compound; space group; system; functional; remark; result; experimental value
S6Sn2Ti; C2/m; two-dimensional crystal, 1 layer; GLLB-SC; -; directionally averaged hole effective mass (harmonic mean) 0.378 mₑ; -
ordered Cd0.5Hg0.5Te; P-4m2; -; DFT (PBE); -; calculated E_gap 0.00 eV; -
sphalerite (zinc sulfide); -; (110) surface plane, 5.7 Å film; PBE0@PBE; -; valence band maximum below the vacuum level 7.21 eV; ionisation energy 7.5 eV ((110) face, photoemission)
MnP2Ru; Pmc2_1; (010) surface plane, 18.3 Å film; r2SCAN+rVV10; doubtful; work function 4.23 eV; -
A15 IrTi3; Pm-3n; -; LAK; -; density of states N(E) averaged over approximately E_F ± 0.4 eV 1.111 states/eV per atom; -
Bi2FeO6Ru; R3; -; DFT (r2SCAN); not the ground state; "density of states N(E) averaged over approximately E_F ± 0.4 eV 0.347 states/eV per atom; electron spin polarization in an energy window around E_F -93.12 %; maximum atom-resolved spin moment 3.714 μB"; -
tetragonal hafnium oxide; -; La_Hf defect, 1 in 8; AM05; -; "total spin moment m_s of the cell 1 μB; maximum atom-resolved spin moment 0.094 μB"; -
HfS3SeSn; -; two-dimensional crystal; hybrid DFT (HSE06); -; calculated E_gap 0.69 eV; -